Q: What does r²SCAN give for Ag3Cl5 [C2/m, monoclinic]?
A: The cell parameter a is 11.22 Å, the unit cell dimension b is 6.101 Å, the unit-cell parameter c is 7.931 Å, the ρ is 4.289 g/cm^3, the mean NN distance is 2.465 Å and the conventional unit cell angle β is 134.4 °.

Task: estimate the r²SCAN result for Zr3O [R-3c, rhombohedral].
Answer: cell parameter a 5.657 Å, unit-cell parameter c 15.58 Å, ρ 6.684 g/cm^3, mean NN distance 2.270 Å, minimum first-shell coordination distance d_min of O 2.270 Å and longest O bond length in the first coordination shell 2.270 Å
Measurements on Zr3O (R-3c) find a = 5.63, c = 15.592 Å (diffraction).

Q: What does HSE06+D3 give for C2H4N2O2 [P21/c]?
A: The cell parameter a is 3.501 Å, the unit cell dimension b is 6.147 Å, the unit-cell parameter c is 8.879 Å, the ρ is 1.655 g/cm^3, the mean NN distance is 1.100 Å and the conventional unit cell angle β is 112.4 °.
Experimentally, it has a = 3.493, b = 6.195, c = 8.952 Å (single crystal, 100 K, single-crystal X-ray diffraction, on the paper's own axes).

Q: What does r²SCAN give for CdZn3O4 [R-3m] (-1% biaxial strain in the (0001) plane)?
A: The cell parameter a is 3.063 Å, the unit-cell parameter c is 30.89 Å, the ρ is 7.394 g/cm^3, the mean NN distance is 2.163 Å, the minimum first-shell coordination distance d_min of Cd is 2.325 Å and the longest Cd bond length in the first coordination shell is 2.325 Å.

Q: What does r²SCAN give for LaPd4Al3 [R-3m, rhombohedral]?
A: The cell parameter a is 4.287 Å, the unit-cell parameter c is 26.68 Å, the ρ is 7.575 g/cm^3 and the mean NN distance is 2.620 Å.

Q: What does rVV10 give for Hf4TaNbSe6Te6 [P1, triclinic]?
A: The cell parameter a is 7.606 Å, the unit cell dimension b is 7.629 Å, the unit-cell parameter c is 10.08 Å, the ρ is 7.415 g/cm^3 and the mean NN distance is 2.729 Å.

Q: What does rVV10 give for XeC2O4F2 [C2/m] (-1.5% biaxial strain in the (100) plane)?
A: The cell parameter a is 6.363 Å, the unit cell dimension b is 9.887 Å, the unit-cell parameter c is 4.742 Å, the ρ is 2.868 g/cm^3, the mean NN distance is 1.467 Å and the minimum first-shell coordination distance d_min of Xe is 2.057 Å.

Task: estimate the r²SCAN result for Ca2IrNi3P4 [P-4m2, tetragonal] (pressurized to 8 GPa).
Answer: cell parameter a 3.890 Å, unit-cell parameter c 9.223 Å, ρ 6.811 g/cm^3, mean NN distance 2.388 Å, minimum first-shell coordination distance d_min of P 2.213 Å and longest P bond length in the first coordination shell 2.344 Å

Task: estimate the GGA-PBEsol result for BaCu2O2 [I41/amd, tetragonal].
Answer: cell parameter a 5.671 Å, unit-cell parameter c 9.973 Å, ρ 6.138 g/cm^3 and mean NN distance 1.978 Å
When it is measured, a = 5.722, c = 10.064 Å (diffraction).

Q: What does HSE give for Mg2BeCd3Te6 [P3m1, trigonal]?
A: The cell parameter a is 4.504 Å, the unit-cell parameter c is 22.29 Å, the ρ is 4.923 g/cm^3, the mean NN distance is 2.724 Å, the minimum first-shell coordination distance d_min of Mg is 2.774 Å and the longest Mg bond length in the first coordination shell is 2.799 Å.

Task: estimate the r²SCAN result for Pb2CdSSe2 [I4mm] (-0.8% biaxial strain in the (001) plane).
Answer: cell parameter a 4.213 Å, unit-cell parameter c 17.75 Å, ρ 7.556 g/cm^3, mean NN distance 2.809 Å, minimum first-shell coordination distance d_min of Pb 2.895 Å and longest Pb bond length in the first coordination shell 3.266 Å

Task: estimate the r²SCAN result for Sn2Ge2Si3 [R3m, rhombohedral] (ε_biax = -0.8% in the (0001) plane).
Answer: cell parameter a 4.090 Å, unit-cell parameter c 71.02 Å, ρ 4.522 g/cm^3, mean NN distance 2.453 Å, minimum first-shell coordination distance d_min of Ge 2.380 Å and longest Ge bond length in the first coordination shell 2.630 Å

Task: estimate the r²SCAN result for Ge5STe4 [C2/m].
Answer: cell parameter a 13.72 Å, unit cell dimension b 4.151 Å, unit-cell parameter c 10.12 Å, ρ 5.985 g/cm^3, mean NN distance 2.859 Å and conventional unit cell angle β 119.4 °

Q: What does r²SCAN give for fluorite-type CoSi2 [Fm-3m]?
A: The cell parameter a is 5.313 Å, the ρ is 5.097 g/cm^3 and the mean NN distance is 2.301 Å.
Measurements on it find a = 5.37 Å (CaF2 type) and a density of 4.92 g/cm³ (CaF2 type).

Q: What does GGA-PBEsol give for monoclinic HfO2 [P21/c] (-0.75% biaxial strain in the (001) plane)?
A: The cell parameter a is 5.040 Å, the unit cell dimension b is 5.118 Å, the unit-cell parameter c is 5.279 Å, the ρ is 10.41 g/cm^3, the mean NN distance is 2.054 Å and the minimum first-shell coordination distance d_min of Hf is 2.021 Å.
In the lab, HfO2 (P21/c) shows a = 5.116, b = 5.172, c = 5.295 Å (on the paper's own axes). In the lab, unstrained HfO2 (monoclinic, baddeleyite type, P21/c) shows a density of 10.108 g/cm³ (298 K, X-ray density).

Q: What does r²SCAN give for LaZnHfAs3 [P21/m, monoclinic]?
A: The cell parameter a is 8.062 Å, the unit cell dimension b is 3.969 Å, the unit-cell parameter c is 8.930 Å, the ρ is 7.321 g/cm^3, the mean NN distance is 2.641 Å and the conventional unit cell angle β is 105.3 °.

Task: estimate the HSE06+D3 result for Hf2PtSe3Te3 [Cm, monoclinic] (uniaxial [100] strain of +1.6%).
Answer: cell parameter a 14.87 Å, unit cell dimension b 3.849 Å, unit-cell parameter c 8.871 Å, ρ 8.060 g/cm^3, mean NN distance 2.633 Å and minimum first-shell coordination distance d_min of Pt 2.522 Å

Q: What does r²SCAN give for Ta7Ru [I4/mmm, tetragonal]?
A: The cell parameter a is 4.606 Å, the unit-cell parameter c is 13.07 Å, the ρ is 16.38 g/cm^3 and the mean NN distance is 2.804 Å.

Q: What does r2SCAN+D3(BJ) give for HfZrI4Cl2 [C2] (+2% biaxial strain in the (001) plane)?
A: The cell parameter a is 7.430 Å, the unit cell dimension b is 12.64 Å, the unit-cell parameter c is 6.270 Å, the ρ is 4.782 g/cm^3, the mean NN distance is 2.707 Å and the minimum first-shell coordination distance d_min of Hf is 2.509 Å.

Task: estimate the r2SCAN+rVV10 result for MnIrO4 [P2/m, monoclinic] (ε_biax = +1% in the (100) plane) (remark: doubtful).
Answer: cell parameter a 4.588 Å, unit cell dimension b 3.026 Å, unit-cell parameter c 5.198 Å, ρ 7.716 g/cm^3, mean NN distance 1.940 Å and minimum first-shell coordination distance d_min of Mn 1.916 Å

Q: What does r²SCAN give for BaRhSi [P213, cubic]?
A: The cell parameter a is 6.641 Å, the ρ is 6.085 g/cm^3, the mean NN distance is 2.574 Å, the minimum first-shell coordination distance d_min of Si is 2.375 Å and the longest Si bond length in the first coordination shell is 2.375 Å.

Task: estimate the GGA-PBEsol result for rock-salt KBr [Fm-3m] (+3% uniaxial strain along [111]).
Answer: cell parameter a 6.578 Å, ρ 2.780 g/cm^3, mean NN distance 3.289 Å, minimum first-shell coordination distance d_min of Br 3.289 Å, longest Br bond length in the first coordination shell 3.289 Å and average strain perpendicular to the loading direction -1.032 %
In experiments on unstrained KBr (NaCl type, Fm-3m), the density is 2.75 g/cm³ (293 K, X-ray). In experiments on unstrained KBr (rock-salt, Fm-3m), a = 6.58 Å (powder X-ray diffraction).

Task: estimate the HSE06+D3 result for C6H12Se2 [P-1].
Answer: cell parameter a 4.552 Å, unit cell dimension b 9.727 Å, unit-cell parameter c 10.86 Å, ρ 1.865 g/cm^3, mean NN distance 1.185 Å and minimum first-shell coordination distance d_min of C 1.089 Å

Task: estimate the HSE result for SrPb5Te6 [C2/m, monoclinic] (ε_biax = +3% in the (001) plane).
Answer: cell parameter a 8.267 Å, unit cell dimension b 14.32 Å, unit-cell parameter c 7.828 Å, ρ 7.232 g/cm^3, mean NN distance 3.275 Å and minimum first-shell coordination distance d_min of Sr 3.345 Å